CuAgSb (P4/nmm) by DFT (r2SCAN) -> mean density of states in a window of roughly ±0.2 eV centred on EF 0.335 states/eV per atom
rhombohedral Ga5Zn3 (R-3m) by M11-L -> mean density of states in a window of roughly ±0.2 eV centred on EF 0.333 states/eV per atom
tetragonal NiIrGe4 (P4/mmm) by BLYP -> mean density of states in a window of roughly ±0.2 eV centred on EF 0.320 states/eV per atom
famatinite Cu3SbS4 (I-42m) by DFT (LDA) -> mean density of states in a window of roughly ±0.2 eV centred on EF 0.261 states/eV per atom
trigonal Cu2ScYGe2 (P3m1), in the YScAu2Ge2 lattice by DFT (r2SCAN) -> mean density of states in a window of roughly ±0.2 eV centred on EF 0.163 states/eV per atom
tetragonal HgPdYGe2 (I-4m2) by BEEF-vdW -> mean density of states in a window of roughly ±0.2 eV centred on EF 0.270 states/eV per atom
hexagonal Ru6GeSi2 (P-62m) by optB86b-vdW+SOC -> mean density of states in a window of roughly ±0.2 eV centred on EF 0.901 states/eV per atom
Ca2HgNSb (P4/mmm) by optB86b-vdW -> mean density of states in a window of roughly ±0.2 eV centred on EF 0.297 states/eV per atom
Pt, +0.5% (110) biaxial strain by DFT-PBEsol -> mean density of states in a window of roughly ±0.2 eV centred on EF 1.775 states/eV per atom, avg. Fermi velocity vF 4.348 10⁵ m/s, isotropically averaged Drude plasma energy 8.835 eV, ⟨ρλ⟩ (orientational average) 3.452 10⁻¹⁶ Ω m², strain energy per atom 0.807 meV atom⁻¹, average in-plane normal stress (+ tensile, − compressive) 1.717 GPa; vs measured: unstrained Pt (Fm-3m): plasma energy = 5.15 eV (Drude fit by eye to infrared optical constants)
Ca2CoNiIn4 (Amm2) by optB88-vdW -> mean density of states in a window of roughly ±0.2 eV centred on EF 0.671 states/eV per atom
orthorhombic Cu3Li (Pmm2), in the PdCu3 lattice by optB88-vdW -> mean density of states in a window of roughly ±0.2 eV centred on EF 0.309 states/eV per atom
WRu3Si4 (R3) by r2SCAN+SOC -> mean density of states in a window of roughly ±0.2 eV centred on EF 0.521 states/eV per atom